Simulation summary

| Crystal | Symmetry | Case | Method | Mean atomic volume [A^3/atom] | experimental value |
|---|---|---|---|---|---|
| tetragonal WSe$_{3}$ | P4/ncc | - | GGA-PBEsol | 28.5 | - |
| orthorhombic ordered Mo$_{0.25}$W$_{0.75}$S$_{2}$ | Imm2 | (001) in-plane biaxial strain of +0.8% | GFN1-xTB (tight binding) | 17.4 | - |
| monoclinic Pd$_{3}$IrPt$_{2}$Ge$_{3}$ | Pm | (010) in-plane biaxial strain of -3% | GGA-PBEsol | 14.8 | - |
| trigonal NiAgIn | P3m1 | -2% axial strain in the [1-100] direction | CHGNet 0.3.0 (machine-learned potential) | 16.7 | - |
| PtCdPb | F-43m | - | SevenNet-l3i5 (machine-learned potential) | 24.8 | - |
| trigonal Mg$_{6}$SSe$_{5}$ | P3m1 | - | GGA-PBE | 26.2 | - |
| rhombohedral LiTaO$_{3}$ | R-3c | -2% axial strain in the [0001] direction | GGA-PBEsol | 10.5 | unstrained LiTaO3 (R3c): volume = 10.57 Å³/atom (293 K, diffraction) |
| TaNbC2 | P4/mmm | -1% biaxial strain in the (110) plane | GGA-PBEsol | 10.8 | - |